Computed values

- bismuth sulfide iodide (BiSI) (#11): HSE06+D3 V/N 35.5 A^3/atom [experiment: BiSI (Pnma): volume 29.62 Å³/atom (diffraction)]
- MgZnSe2 (R-3m), -1.2% biaxial strain in the (10-10) plane: SCAN+rVV10 V/N 19.1 A^3/atom
- SiZrCN (#160): r2SCAN V/N 10.2 A^3/atom
- WAu<sub>3</sub> intermetallic (#194): r2SCAN V/N 17.0 A^3/atom
- vanadium diphosphide (VP<sub>2</sub>) (#12), under uniaxial strain of -1.6% in the [001] direction: r2SCAN+D3(BJ) V/N 13.2 A^3/atom
- zinc-blende mercuric selenide (#216), under uniaxial strain of -1.5% in the [111] direction: PBEsol+D3(BJ) V/N 28.0 A^3/atom [experiment: unstrained HgSe (F-43m): volume 27.98 Å³/atom (diffraction)]
- ordered Ga<sub>0.5</sub>Al<sub>0.5</sub>Sb (#122): PBEsol V/N 29.0 A^3/atom
- ordered In<sub>0.25</sub>Ga<sub>0.75</sub>P<sub>0.75</sub>As<sub>0.25</sub> (#156): PBEsol V/N 22.0 A^3/atom
- InGaAl2N4 (I-4), +1.5% biaxial strain in the (001) plane: PBEsol V/N 11.9 A^3/atom
- Cs2Au2Zn2Te3Se (Cm): PBEsol V/N 32.1 A^3/atom
- SnPt<sub>3</sub>Se<sub>8</sub> (tin platinum selenide) (#12): rev-vdW-DF2 V/N 22.5 A^3/atom
- Ga (Cmcm), at 6 GPa: HSE06 V/N 17.0 A^3/atom [experiment: Ga (Cmcm) at ambient pressure: volume 18.68 Å³/atom (257 K, diffraction)]